Calculated properties

PBEsol run on monoclinic BNO4 in #4, under 15 GPa finished: cell length a = 3.796 Å, cell parameter along the b axis = 6.710 Å, c = 4.042 Å, ρ_calc = 3.261 g/cm^3, average nearest-neighbour interatomic distance = 1.368 Å, average distance from the N site to its 4 nearest neighbors = 1.358 Å
PBE+D3(BJ) run on hexagonal AlBN2 in #187 finished: volume = 13 Å³/atom
PBEsol run on monoclinic lithium cuprate in #15, uniaxially strained by -0.5% along [100] finished: volume = 10 Å³/atom; vs expt.: unstrained Li2CuO2 (Immm): volume 9.80 Å³/atom (diffraction)
PBEsol run on rhombohedral Li2NbO6Os in #146, biaxial ε∥ = -2.4%, (0001) plane (remark: doubtful) finished: volume = 10 Å³/atom
RPBE run on Pd2AuIn in Fm-3m finished: electronic DOS in a window of about ±0.2 eV centered on the Fermi energy = 0.365 states/eV per atom, average vF = 9.310 10⁵ m/s
PBE+D3(BJ) run on orthorhombic AlGaPSb in #25 (remark: doubtful: it includes the strain energy of another functional's geometry) finished: formation energy = -0.2 eV atom⁻¹
PBE run on MgZn4O5 in Cm finished: formation energy = -1.7 eV atom⁻¹
PBEsol run on hexagonal AlCoSbZr6 in #190 finished: formation energy = -0.5 eV atom⁻¹